rev-vdW-DF2 predicts that ordered Hf0.5Ti0.5O2 [I41md, No. 109] (uniaxially strained by +3.6% along [001]) has a volume of 12 Å^3/atom.

hybrid DFT (HSE06) predicts that Al2InP3 [I-4m2, No. 119] has a volume of 22 Å^3/atom.

PET-MAD-S 1.6 (machine-learned potential) gives AsB2P [Cm, No. 8] a volume of 13 Å^3/atom.

DFT (r2SCAN) gives In2SeSn [I-42d, No. 122] a volume of 33 Å^3/atom.

PBEsol0 predicts that Sr4SnTe5 [R-3m] has a volume of 35 Å^3/atom.

DFT (PBEsol) gives In2Si2S3O3 [P1] a volume of 17 Å^3/atom.

Hartree-Fock predicts that AgAsO4Sr [Cmcm, No. 63] has a volume of 16 Å^3/atom.

PET-OMAD-S (machine-learned potential) predicts that In4NP3 [R3m, No. 160] has a volume of 23 Å^3/atom.

DFT (PBEsol) predicts that AlInPd2Ti2Zn2 [P-4m2, No. 115] has a volume of 15 Å^3/atom.

AM05 gives SrAg2GaSn [I4mm] a volume of 23 Å^3/atom.

DFT (PBEsol) predicts that As2CaLaPd2 [P-3m1, No. 164] has a volume of 21 Å^3/atom.

MACE-MPA-0+D3(BJ) (machine-learned potential) gives S2Se4Sn2Zr [P3m1, No. 156] (uniaxially strained by +1.2% along [0001]) a volume of 25 Å^3/atom.

hybrid DFT (HSE06) predicts that ZrTaSi2 [P21/m] has a volume of 16 Å^3/atom.

PET-MAD-S 1.6+D3(BJ) (machine-learned potential) gives AlCaOP [P63mc, No. 186] a volume of 17 Å^3/atom.

DFT (r2SCAN) predicts that HfO8SiSn2 [C2/m, No. 12] has a volume of 11 Å^3/atom.

DFT (r2SCAN) gives AsNa3Sb2Sr3 [P-62m, No. 189] a volume of 30 Å^3/atom.

DFT (r2SCAN) gives half-Heusler AsLiZn (uniaxially strained by +2% along [110]) a volume of 17 Å^3/atom.

DFT (r2SCAN) gives ordered Mg0.75Zn0.25O [Pm-3m, No. 221] a volume of 9 Å^3/atom.

SCAN+rVV10 gives Al2As3B [I-4m2, No. 119] (under biaxial strain of +1.5% in the (001) plane) a volume of 20 Å^3/atom.

PET-OMAD-S (machine-learned potential) gives GaPtV [F-43m, No. 216] a volume of 16 Å^3/atom.

r2SCAN+D3(BJ) gives GeIKO6 [P312, No. 149] a volume of 14 Å^3/atom.

DFT (r2SCAN) gives KO4Cl [I-42m] a volume of 17 Å^3/atom. Measurements on KO4Cl (Pnma) find a volume of 14.80 Å³/atom (120 K, diffraction).

PET-OMAD-S (machine-learned potential) gives 2H-Au a volume of 17 Å^3/atom. Measurements on it find a volume of 17.77 Å³/atom (diffraction).

hybrid DFT (HSE06) predicts that InPt2SiSr2 [P4mm, No. 99] has a volume of 25 Å^3/atom.